Simulation summary

formula, space group, system, method, volume [Å³ per atom], experiment
orthorhombic Fe1 S1, No. 62, -, PBE, 12.0, Fe1 S1 (P-62c): volume = 15.10 Å³/atom (diffraction)
rhombohedral Pt1 Rh1, No. 166, -4.5% biaxial strain in the (10-10) plane, SevenNet-l3i5 (machine-learned potential), 14.5, -
PbCdTe2, Pmn21, -, rev-vdW-DF2, 34.0, -
tetragonal Se3 W1, No. 113, -, PBE, 43.5, -
tetragonal Ge1 Ir1 La1, No. 109, +0.8% uniaxial strain along [001], PBEsol, 22.1, -
tetragonal O4 Ti1 V1, No. 119, -1.2% biaxial strain in the (110) plane, PBEsol, 10.8, -
cubic Ag1 Au1 Ga2, No. 225, at 12 GPa, PBEsol+D3(BJ), 14.9, -
SiO2, C2221, -, CHGNet 0.3.0 (machine-learned potential), 16.0, volume = 15.08 Å³/atom (diffraction)